Computed values

Q: What does PBEsol give for CsBe4P3 [P4/mmm] (-1% uniaxial strain along [100])?
A: The volume is 16 Å³ per atom.

Task: estimate the MS-B86bl result for LaPd3Au2 [P6/mmm].
Answer: volume 19 Å³ per atom

Task: estimate the LDA result for Ru2RhPt [P2/m].
Answer: volume 14 Å³ per atom

Task: estimate the MS1 result for Al4 As2 P1 Sb1 [P-4m2, #115].
Answer: volume 24 Å³ per atom

In the lab, NiS (P63/mmc) shows a volume of 13.60 Å³/atom (diffraction).
Q: What does AM05 give for NiAs-type nickel monosulfide?
A: The volume is 13 Å³ per atom.

Q: What does r²SCAN give for Cu1 Nb4 [Fmmm, #69]?
A: The volume is 17 Å³ per atom.

Task: estimate the LAK result for Hf1 Mg1 N2 [I4$_{1}$/amd, #141].
Answer: volume 11 Å³ per atom

Task: estimate the optB88-vdW result for Ge1 Si1 Ta2 Zr2 [P4mm, #99].
Answer: volume 18 Å³ per atom

Task: estimate the HSE06 result for Cd5 Hg1 S4 Te2 [P3m1, #156].
Answer: volume 29 Å³ per atom

Task: estimate the PBEsol result for Pb1 Sb1 Ti2 Zr2 [I4mm, #107].
Answer: volume 20 Å³ per atom

Task: estimate the r²SCAN result for TaAgPtPd [I-4m2].
Answer: volume 16 Å³ per atom

Task: estimate the PET-OMat-S (machine-learned potential) result for ordered In$_{0.8}$Ga$_{0.2}$As [I-4, #82].
Answer: volume 28 Å³ per atom

Task: estimate the PBEsol result for Mg1 O3 Zn2 [I-4m2, #119] (under biaxial strain of -1.5% in the (110) plane).
Answer: volume 12 Å³ per atom

Q: What does r²SCAN give for Ga1 In3 Pd6 Ti2 [Cmmm, #65]?
A: The volume is 16 Å³ per atom.

Q: What does HSEsol give for As5 Ga6 In1 Sb2 [Imm2, #44]?
A: The volume is 25 Å³ per atom.

Q: What does r2SCAN+D3(BJ) give for As1 Ca2 K2 P1 [P-4m2, #115]?
A: The volume is 31 Å³ per atom.

Task: estimate the r²SCAN result for Mg1 Ni1 O2 [P4/mmm, #123].
Answer: volume 9 Å³ per atom

Task: estimate the MACE-MPA-0 (machine-learned potential) result for As1 Ba1 Ru1 [P4/nmm, #129].
Answer: volume 29 Å³ per atom

Experimentally, TeO2 (P41212) has a volume of 14.66 Å³/atom (diffraction).
Q: What does r²SCAN give for tellurium dioxide [Fdd2, #43]?
A: The volume is 16 Å³ per atom.

Task: estimate the SevenNet-l3i5 (machine-learned potential) result for Ba1 Mg1 O8 Si2 Zn2 [P-3, #147].
Answer: volume 12 Å³ per atom

Q: What does PBEsol give for B2 Cs2 O6 Zr1 [R-3m, #166] (remark: doubtful: it relaxed to a cell whose proportions differ from the given one's by over 8%)?
A: The volume is 16 Å³ per atom.

Task: estimate the HSE06 result for Ga4 In1 P1 Sb4 [R3m, #160].
Answer: volume 28 Å³ per atom

Q: What does LDA give for Pt5 W1 [P-62m, #189] (under an applied pressure of 6 GPa)?
A: The volume is 14 Å³ per atom.

Task: estimate the PET-OMAD-S (machine-learned potential) result for Ba2 O6 Pb1 Zr1 [I4/m, #87].
Answer: volume 15 Å³ per atom